Computed values

When NiAgCu6 [Pmm2] is calculated with r²SCAN, the atomic volume is 12.1 Å³/atom.
When cubic Cs2AuRhCl6 [Fm-3m] is calculated with PBEsol, the atomic volume is 24.9 Å³/atom.
When monoclinic TaPt7 [C2/m] is calculated with GFN1-xTB (tight binding), the atomic volume is 16.6 Å³/atom.
Experimentally, unstrained In6S7 (P21/m) has a volume of 22.86 Å³/atom (diffraction). When monoclinic In6S7 [P21/m] ((001) biaxial strain, ε = +0.75%) is calculated with PBEsol, the atomic volume is 22.7 Å³/atom.
We ran r²SCAN on hexagonal MgSc2N [P63/mmc] ((0001) biaxial strain, ε = -3%) and found that its atomic volume is 17.0 Å³/atom.
When trigonal LuAlSi2 [P-3m1] is calculated with HSE06, the atomic volume is 18.9 Å³/atom.
When orthorhombic In2Al3P3S3 [Pmm2] is calculated with PBEsol, the atomic volume is 22.9 Å³/atom.
We ran r²SCAN on Sc2ZrPd [P4/mmm] (-1% biaxial strain in the (001) plane) and found that its atomic volume is 20.7 Å³/atom.
When MgLi2SiS4 [I-42m] is calculated with r²SCAN, the atomic volume is 19.9 Å³/atom.
When NiAgSn2 [P21/m] is calculated with HSE06, the atomic volume is 19.2 Å³/atom.
We ran N12 on rhombohedral ordered Hf1.5Zr1.5N [R32] and found that its atomic volume is 17.2 Å³/atom.
Experimentally, IrSn2 (Fm-3m) has a volume of 21.22 Å³/atom (diffraction). We ran MACE-MPA-0 (machine-learned potential) on monoclinic IrSn2 [C2/m] and found that its atomic volume is 20.7 Å³/atom.
When trigonal CsGeBiBr6 [P312] is calculated with r²SCAN, the atomic volume is 42.2 Å³/atom.
We ran optB88-vdW on monoclinic Ca2ZnNSb [P21/m] ((100) biaxial strain, ε = +1%) and found that its atomic volume is 22.3 Å³/atom.
We ran r²SCAN on tetragonal BaCuTe2 [P4/nmm] ((001) biaxial strain, ε = +1%) and found that its atomic volume is 31.5 Å³/atom.
We ran r²SCAN on hexagonal HoSH [P-6m2] and found that its atomic volume is 14.9 Å³/atom.